First-principles data

At the r2SCAN level, monoclinic sodium stannate (Na<sub>2</sub>SnO<sub>3</sub>) [C2/c] shows a volume of 12 Å³/atom.

According to r2SCAN, hR24-WB3 [R-3m] has a volume of 9 Å³/atom.

According to r2SCAN+rVV10, RbLaSe2 [R-3m] has a volume of 34 Å³/atom. Measurements on it find a volume of 33.60 Å³/atom (153 K, diffraction).

At the r2SCAN level, tetragonal lanthanum nickel borocarbide (LaNi<sub>2</sub>B<sub>2</sub>C) [I4/mmm] shows a volume of 12 Å³/atom.

At the r2SCAN level, trigonal Ni<sub>2</sub>GaSn<sub>2</sub> [P-3m1] shows a volume of 17 Å³/atom.

According to PBE, rhombohedral CsTh<sub>3</sub>As<sub>4</sub> [R-3m] has a volume of 32 Å³/atom.

At the PBE level, rhombohedral La<sub>3</sub>Ni<sub>4</sub> [R-3m] shows a volume of 24 Å³/atom.

At the PBE level, rhombohedral nickel subsulfide (Ni<sub>3</sub>S<sub>2</sub>) [R32] shows a volume of 13 Å³/atom. In experiments on it, the volume is 13.50 Å³/atom (diffraction).

At the r2SCAN level, tetragonal VCu<sub>2</sub>Ga<sub>5</sub> [I4/mmm] shows a volume of 14 Å³/atom.

According to r2SCAN, cubic PtCu [Pm-3m] has a volume of 13 Å³/atom.

According to r2SCAN, tetragonal Sc<sub>2</sub>MgZrSb<sub>4</sub> [I4/mmm] has a volume of 26 Å³/atom.

According to r2SCAN, rhombohedral LaHfN<sub>2</sub> [R-3m] has a volume of 14 Å³/atom.